First-principles data

1. Ga2Al2N3P [Cm]: DFT (LDA) calculated electronic band gap 0.00 eV
2. TiNb2Pb [P42/mmc]: PBEsol+DMFT calculated electronic band gap 0.00 eV
3. delafossite ScCuO2 [R-3m], +3% (0001) biaxial strain: DFT (r2SCAN) calculated electronic band gap 2.52 eV [experiment: unstrained ScCuO2 (3-layer polytype, R-3m): optical gap = 3.88 eV (powder, UV-vis absorption spectra)]
4. ScVTa2O8 [P2]: DFT (LDA) calculated electronic band gap 0.00 eV
5. hafnium oxide (HfO2) [Pa-3]: DFT (r2SCAN) calculated electronic band gap 4.44 eV [experiment: HfO2 (phase not stated): band gap = 5.78 eV]
6. delafossite PdCoO2, [1-100]–[0001] shear strain: +3%: hybrid DFT (HSE06) calculated electronic band gap 0.00 eV [experiment: unstrained PdCoO2 (R-3m): band gap = 0 eV (a metal, no gap)]
7. V5Se2 [I4/mmm], [100]–[001] shear strain: +4.5%: HSE06+D3(BJ) calculated electronic band gap 0.00 eV
8. Mn2Ge [P63/mmc], +2.25% biaxial strain in the (0001) plane: WC calculated electronic band gap 0.00 eV
9. C2HgN2Se2 [C2/m]: DD-PBE0 calculated electronic band gap 3.68 eV
10. C24Cl16N2 [P21/c]: HSE06+D3(BJ) calculated electronic band gap 2.09 eV
11. In2AlSb2As [P3m1]: hybrid DFT (HSE06) calculated electronic band gap 0.19 eV
12. InGa3N3Sb [Cm], on the lattice of InAl3N3Sb: hybrid DFT (HSE06) calculated electronic band gap 0.00 eV
13. V3B2 [P4/mbm], +1.6% biaxial strain parallel to (001), zero out-of-plane strain: vdW-DF-cx calculated electronic band gap 0.00 eV [experiment: unstrained V3B2 (P4/mbm): band gap = 0 eV (metallic, no gap)]
14. TiNbPd8 [P4/m], at 4 GPa: DFT (PBEsol) calculated electronic band gap 0.00 eV
15. ZrSeTe [P21/m], under 2 GPa pressure: HLE17 calculated electronic band gap 0.00 eV
16. Ni4Al [I4/m]: PBEsol+DMFT calculated electronic band gap 0.00 eV
17. CdSn2O2I2 [C2/m]: vdW-DF3-opt2 calculated electronic band gap 1.59 eV
18. MoWCo4Ni2 [Cmmm], +2.4% biaxial strain in the (010) plane: BLYP calculated electronic band gap 0.00 eV
19. LiFe2B2 [I4/mmm]: DFT (PBEsol) calculated electronic band gap 0.00 eV
20. Ca4Ni4Si3Ge [R3], +4.5% biaxial strain parallel to (0001), zero out-of-plane strain: HISS calculated electronic band gap 0.00 eV
21. Zr4C2PSe [P-6m2], on the lattice of Ti4C2PSe: hybrid DFT (HSE06) calculated electronic band gap 0.00 eV
22. C20H8S2 [P21/c]: DSH calculated electronic band gap 3.55 eV
23. 3R-tantalum diselenide, under 2 GPa pressure: rVV10 calculated electronic band gap 0.00 eV [experiment: TaSe2 (R3m) at ambient pressure: band gap = 0 eV (a metal, no gap)]
24. Mg4SiGe3P2As6 [P1], uniaxially strained by -0.75% along [001]: hybrid DFT (HSE06) calculated electronic band gap 1.95 eV
25. bromine (Br) [C2/m], under 6 GPa pressure: HSE06+D3(BJ) calculated electronic band gap 0.56 eV
26. Ni3Cu7 [C2/m], +1% (010) biaxial strain: BEEF-vdW calculated electronic band gap 0.00 eV
27. TaTe2 [Pa-3]: HSE06+D3(BJ) calculated electronic band gap 0.00 eV [experiment: TaTe2 (C2/m): band gap = 0 eV (metallic, no gap)]
28. RuCuAl4 [P4/mmm]: DFT (PBEsol) calculated electronic band gap 0.00 eV
29. Ca6SiGe5 [C2]: GAM calculated electronic band gap 0.00 eV
30. KCrS2O8 [P-3]: DFT (PBEsol) calculated electronic band gap 2.03 eV
31. NiPd2Sn4 [Cm], -4.5% (010) biaxial strain: hybrid DFT (HSE06) calculated electronic band gap 0.00 eV
32. CrAsSe [Pca21], ↑↓↑↓ spin order: M06-SX calculated electronic band gap 1.97 eV